Computed values

YSc2In2N5 (#107) was studied in PET-OMat-S (machine-learned potential), where its volume equals 12.9 Å³ per atom.
the silicon dioxide(010) surface (#33) (7.1 Å thick layer) was studied in PBE, where its electron affinity equals 4.45 eV. Experimentally, SiO2 (phase not stated) has an electron affinity of 0.9 eV.
Within PW91, the (11-20) surface of TiNbN2 (P-6m2) (7.4 Å film) is found to have a work function of 3.38 eV.
ordered Sc0.5Ga0.5N (#156) was studied in PBE, where its elastic constant C33 equals 196.5 GPa, its elastic constant C44 equals 53.29 GPa, its Poisson's ratio (Hill average) equals 0.323, its longitudinal speed of sound in a polycrystal equals 7.075 km/s, its transverse speed of sound in a polycrystal equals 3.620 km/s and its elastic Debye temperature equals 511.1 K.
Neutral V_N (next to 3 W and 2 Zr) in ZrWN2 (#187) (supercell size: 32 atoms) was studied in r²SCAN, where its density of states within about 0.4 eV of the Fermi level equals 0.387 states/eV per atom.
the ordered Hf0.5Ti0.5N(100) surface (#129) (7.8 Å thick layer) was studied in PBE, where its work function equals 3.54 eV.
Within r²SCAN, Ge_Ga (9-fold site) in Ti5Ga4 (#193) (1 out of 16) is found to have a lattice constant a of 7.832 Å, a lattice constant c of 5.399 Å, a mean distance from the doped site to its 9 nearest neighbours of 2.687 Å and a change in volume per atom of 0.054 %.
Within PET-MAD-S 1.6 (machine-learned potential), Ge_Ga (site 2 of 3) in ordered In0.5Ga0.5N (#8) (1 out of 9) is found to have a substitution energy of 0.54 eV.
Within PET-MAD-S 1.6+D3(BJ) (machine-learned potential), PbCa2F6 (#164) is found to have a volume of 14.7 Å³ per atom.
Within LDA, a neutral Ge-on-V antisite in A15 V3Ge (Pm-3n) (32-atom cell) is found to have a mean outward shift of the defect site's first shell of neighbours of 0.045 Å and a largest shift of a host atom of 0.109 Å.
Within PBE+D3(BJ), the ordered Sr0.5Ca0.5O(11-20) surface (#187) (6.8 Å thick layer) is found to have an electron affinity of 1.22 eV.
Within PBE+D3(BJ), Cs2AgBiBr6 (Fm-3m) is found to have a volume of 36.7 Å³ per atom.
Cd2SSe (R-3m) was studied in PBE, where its lattice constant a equals 3.963 Å and its lattice constant c equals 19.45 Å.
Within PBEsol, the (110) surface of chalcopyrite CuGaSe2 (I-42d) (9.8 Å film) is found to have a mean distance to the nearest neighbour of 2.361 Å, a distance between the film's outermost nuclei of 8.660 Å and a shortest distance between two atoms of 2.303 Å.
Within PBEsol, gamma-germanium(IV) nitride (#227) is found to have a volume of 10.0 Å³ per atom.
the chalcopyrite copper indium selenide(110) surface (#122) (8.3 Å thick layer) was studied in PBE, where its mean distance to the nearest neighbour equals 2.440 Å, its distance between the film's outermost nuclei equals 6.699 Å and its shortest distance between two atoms equals 2.338 Å.
Br_S (site 4 of 5) in Zn6S5Se (#156) (1 out of 15) was studied in PET-MAD-S 1.6 (machine-learned potential), where its substitution energy equals 1.01 eV.
Pb substituting for Sb in BiSbSeTe2 (R3m) (1 in 7) was studied in PBE, where its calculated gap between filled and empty levels equals 0.000 eV.
An ultrathin sheet of H2CdO2 was studied in r²SCAN, where its lattice constant a equals 3.520 Å and its height between the outermost atoms equals 4.139 Å.
Within LDA, Te_As in ordered KBeAs0.5P0.5 (#187) (1 out of 4) (remark: doubtful) is found to have a net spin moment of the cell of 0.007 μB and a largest spin moment on one atom of 0.001 μB.
Within r²SCAN+rVV10, an ultrathin sheet of ordered In0.5Ga0.5Se (remark: doubtful) is found to have an electron affinity of 3.58 eV.
An ultrathin sheet of TiSSe (#186) (2-layer slab) was studied in LDA, where its work function equals 5.73 eV.
spinel cadmium indium oxide was studied in PBEsol, where its volume equals 13.9 Å³ per atom. Experimentally, CdIn2O4 (Fd-3m) has a volume of 13.75 Å³/atom (diffraction).
Within PBE, HfVPd2Ni4Ge4 (#107) (remark: doubtful: it includes the strain energy of another functional's geometry) is found to have an energy of mixing from HfPdNi2Ge2 and VPdNi2Ge2 in the P4mm structure of 9.048 meV/atom.